Task: estimate the DFT-r2SCAN result for orthorhombic Li2MgGeO4 (lithium magnesium germanate) in C2221.
Answer: calculated bandgap energy 4.61 eV
Experimentally, Li2MgGeO4 (orthorhombic Pmn2_1, Pmn21) has a band gap of 5.47 eV (powder, 300 K, diffuse reflectance spectroscopy).

Task: estimate the DFT-r2SCAN result for tetragonal In4LaPt in P4/mmm.
Answer: calculated bandgap energy 0.00 eV

Q: What does HSEsol give for CsBaTaO4 in Pnma?
A: The calculated bandgap energy is 3.55 eV.

Task: estimate the DD-r²SCANH result for CaAl2Si2O8 in P-3c1.
Answer: calculated bandgap energy 9.07 eV

Q: What does G0W0 with spin-orbit coupling give for tetragonal Bi2ILaO4 in P4mm?
A: The calculated bandgap energy is 2.18 eV.

Task: estimate the DFT-PBE result for orthorhombic F8FeMnNa in Imm2.
Answer: calculated bandgap energy 1.10 eV

Q: What does DD-r²SCANH with spin-orbit coupling give for NaBaBi in P-62m?
A: The calculated bandgap energy is 0.86 eV.

Task: estimate the DFT-PBE result for trigonal BaCaO4Si in P3m1.
Answer: calculated bandgap energy 4.31 eV

Task: estimate the G0W0 with spin-orbit coupling result for orthorhombic TaO2Br (tantalum dioxybromide) in Cmcm.
Answer: calculated bandgap energy 3.66 eV

Q: What does r²SCANh give for distorted antiperovskite AsCa3N?
A: The calculated bandgap energy is 1.79 eV.

Q: What does DFT-HSE06 give for trigonal Sr(OH)2 (strontium hydroxide) in P-3m1?
A: The calculated bandgap energy is 5.63 eV.

Q: What does DFT-HSE06 give for orthorhombic Ba4N2Se in Cmcm?
A: The calculated bandgap energy is 0.98 eV.

Task: estimate the DFT-HSE06 result for rhombohedral Ba2IrSe6Ta in R-3.
Answer: calculated bandgap energy 0.43 eV

Task: estimate the DFT-HSE06 result for hexagonal LaPPt in P63/mmc.
Answer: calculated bandgap energy 0.00 eV

Task: estimate the DFT-r2SCAN result for rhombohedral RbBO2 (rubidium metaborate) in R-3c.
Answer: calculated bandgap energy 4.56 eV

Q: What does DFT-r2SCAN give for orthorhombic GaIrY in Pnma (spin-restricted)?
A: The calculated bandgap energy is 0.00 eV.